{"formula": "Cu2 O4 Sn1 Zn1", "sg": "P-3m1", "case": "pressurized to 4 GPa", "xc": "rigid-ion Morse (force field)", "atomic volume [A^3/atom]": 12.7}
{"formula": "ordered CGe0.5Si2.5", "sg": "Cm", "xc": "GGA-PBE", "atomic volume [A^3/atom]": 15.5}
{"formula": "Zn2HfSnN4", "sg": "Pc", "case": "+0.75% uniaxial strain along [010]", "xc": "PET-MAD-S 1.6 (machine-learned potential)", "atomic volume [A^3/atom]": 13.4}
{"formula": "Nb1 O6 Pb2 Ti1", "sg": "P4/mmm", "xc": "GGA-PBEsol", "atomic volume [A^3/atom]": 12.6}
{"formula": "Ag1 Ga1 Se1 Te1", "sg": "Pm", "xc": "GGA-PBEsol", "atomic volume [A^3/atom]": 22.2}
{"formula": "gamma′-Ni2Fe2N", "xc": "GGA-PBEsol", "atomic volume [A^3/atom]": 10.1}
{"formula": "CsCl-type CoSi", "sg": "Pm-3m", "case": "at 1.5 GPa", "xc": "GGA-PBEsol", "atomic volume [A^3/atom]": 10.4}
{"formula": "MgHgSe2", "sg": "R3m", "case": "at 4.5 GPa", "xc": "PBE+D3(BJ)", "remark": "doubtful: the cell isn't fully relaxed", "atomic volume [A^3/atom]": 25.9}
{"formula": "ordered ZnS0.5Se0.5", "sg": "R3m", "case": "uniaxially strained by +1.5% along [1-100]", "xc": "Stillinger-Weber (force field)", "atomic volume [A^3/atom]": 21.5}
{"formula": "Br6 Cs3 Y1", "sg": "Fm-3m", "case": "pressurized to 1.5 GPa", "xc": "r²SCAN", "atomic volume [A^3/atom]": 42.8}
{"formula": "CdSnAs2", "sg": "R-3m", "xc": "SevenNet-l3i5 (machine-learned potential)", "atomic volume [A^3/atom]": 23.5}
{"formula": "PbMgSSe", "sg": "P4/mmm", "xc": "GGA-PBEsol", "atomic volume [A^3/atom]": 23.8}
{"formula": "Pb6 S5 Se1", "sg": "C2/m", "case": "pressurized to 8 GPa", "xc": "GGA-PBE", "atomic volume [A^3/atom]": 24.4}
{"formula": "Pt", "case": "pressurized to 15 GPa", "xc": "EAM (force field)", "atomic volume [A^3/atom]": 14.4, "expt.": "Pt (Fm-3m) at ambient pressure: volume = 15.08 Å³/atom (diffraction)"}
{"formula": "Ge1 Sc4 Te7", "sg": "P-3m1", "xc": "LDA", "atomic volume [A^3/atom]": 27.6}
{"formula": "Bi2 Se3", "sg": "Pnma", "case": "+1% biaxial strain parallel to (100)", "xc": "PBE+D3(BJ)", "atomic volume [A^3/atom]": 27.8, "expt.": "unstrained Bi2 Se3 (Pnma): volume = 28.11 Å³/atom (diffraction)"}
{"formula": "Cu2 N1 P1 Pb1", "sg": "P4/mmm", "xc": "PET-OMat-S (machine-learned potential)", "atomic volume [A^3/atom]": 16.4}
{"formula": "O6 Pb1 Sn1 Ti2", "sg": "P4/mmm", "xc": "GGA-PBEsol", "atomic volume [A^3/atom]": 12.0}
{"formula": "Ge3 O7 Sn1", "sg": "C2", "xc": "r²SCAN", "atomic volume [A^3/atom]": 12.0}
{"formula": "Al1 As6 In5", "sg": "Immm", "xc": "GGA-PBE", "atomic volume [A^3/atom]": 24.5}
{"formula": "Ba2 Nb1 O6 Sc1", "sg": "Amm2", "xc": "GGA-PBEsol", "atomic volume [A^3/atom]": 13.9}
{"formula": "Si6 Ta1 Ti1 V1", "sg": "P2", "xc": "GGA-PBEsol", "atomic volume [A^3/atom]": 13.6}
{"formula": "rhombohedral perovskite RbGeI3", "xc": "r²SCAN", "atomic volume [A^3/atom]": 43.3, "expt.": "RbGeI3 (Pm-3m): volume = 43.07 Å³/atom (diffraction)"}
{"formula": "Ag1 Br2 K1", "sg": "P-3m1", "case": "-0.75% biaxial strain parallel to (0001)", "xc": "LDA", "atomic volume [A^3/atom]": 26.6}